Formula; Symmetry; Case; Theory; Remark; Result; experimental value
sodium strontium tin chloride Na2SrSnCl6; R3, No. 146; -; HISS; -; "calculated largest energy gap near the Fermi level 5.074 eV; calculated electronic gap between occupied and empty levels 5.074 eV"; -
ZrPtSSe3; Pm; neutral Pt-on-Zr antisite, 24-atom cell; v2-sregTM; -; "calculated largest energy gap near the Fermi level 0.437 eV; calculated electronic gap between occupied and empty levels 0.437 eV"; -
KNaLaTaO5; P4/nmm, No. 129; -; DFT (PBEsol); -; "calculated largest energy gap near the Fermi level 3.663 eV; calculated electronic gap between occupied and empty levels 3.663 eV"; -
K2NiF4-type Ca2SiO4; I4/mmm; Ir substituting for Ca, 1 in 10; HSE06 hybrid DFT; -; "calculated largest energy gap near the Fermi level 3.344 eV; calculated electronic gap between occupied and empty levels 3.344 eV; total magnetic moment per cell 1 μ_B; maximum spin magnetic moment on a single atom 0.836 μ_B"; -
C-type lutetium disilicate; -; Cd on the Lu site (CdLu), 1 of 6 replaced; DD-r²SCANH; -; "calculated largest energy gap near the Fermi level 6.009 eV; calculated electronic gap between occupied and empty levels 1.322 eV; total magnetic moment per cell 1 μ_B; maximum spin magnetic moment on a single atom 0.323 μ_B"; undoped Lu2Si2O7 (C2/m): optical gap = 7.15 eV (10 K, exciton peak in synchrotron VUV luminescence excitation)
Rb2AuCl; R-3m; -; r2SCAN meta-GGA; -; "calculated largest energy gap near the Fermi level 3.049 eV; calculated electronic gap between occupied and empty levels 3.049 eV"; -
Pb5SSe2Te2; Cm, No. 8; Sn on the Pb site (SnPb) (next to 2 S, 1 Se and 3 Te), 1 of 15 replaced; HSE06 hybrid DFT; doubtful: the k-mesh, or the interpolation on it, may be too coarse; "calculated largest energy gap near the Fermi level 1.115 eV; calculated electronic gap between occupied and empty levels 1.115 eV"; -
ferroelectric lithium metatantalate; R3c, No. 161; -; DD-RSH-CAM; -; "calculated largest energy gap near the Fermi level 6.466 eV; calculated electronic gap between occupied and empty levels 6.466 eV"; band gap = 4.7 eV